Computed values

crystal, space group, functional, V/N [A^3/atom], measured
trigonal BaGeIrO6, P312, DFT-r2SCAN, 15, -
monoclinic HoNi2B2, C2/c, DFT-r2SCAN, 12, volume = 12.08 Å³/atom (diffraction)
orthorhombic Hf5CrRu4, Pmma, DFT-r2SCAN, 17, -
tetragonal Ba2Ag3In4Ge, P-4m2, DFT-r2SCAN, 27, -
tetragonal MgAu5Zn, P4/mmm, DFT-r2SCAN, 18, -
monoclinic CuMnAm2O6, P21/c, r2SCAN+U, 12, -
monoclinic FrFeSe2, C2/c, r2SCAN+rVV10, 33, -
Mn2Cu, P-1, DFT-r2SCAN, 13, -
orthorhombic Sr3PtAu2, Cmmm, DFT-r2SCAN, 26, -
monoclinic K3Pa2PuTe6, C2/m, r2SCAN+rVV10, 36, -
orthorhombic CaPdCd2, Pnma, DFT-r2SCAN, 22, -
orthorhombic Sc3Rh4P4, Immm, DFT-r2SCAN, 15, -
rhombohedral KCoAsO4, R-3, r2SCAN+U, 15, -
UZrPN2, P3m1, DFT-r2SCAN, 15, -
tetragonal LaPtAsO, P4/nmm, DFT-r2SCAN, 19, -
rhombohedral GaCrTi3Se8, R3m, DFT-r2SCAN, 22, -
monoclinic KCrHfS4, Pm, DFT-r2SCAN, 24, -
SrAu2SiTe4, I222, r2SCAN+rVV10, 31, -
orthorhombic La2Pd6SbP, Pmmn, DFT-r2SCAN, 21, -
tetragonal Ru2GaP, P4/mmm, DFT-r2SCAN, 13, -
orthorhombic V5Mo3, Cmmm, DFT-r2SCAN, 14, -
trigonal Eu2SeBr2, P-3m1, r2SCAN+rVV10, 32, -
trigonal BaCa2Se3, P-3m1, r2SCAN+rVV10, 29, -
triclinic C24H44Cu2O10, P-1, r2SCAN+rVV10, 9, -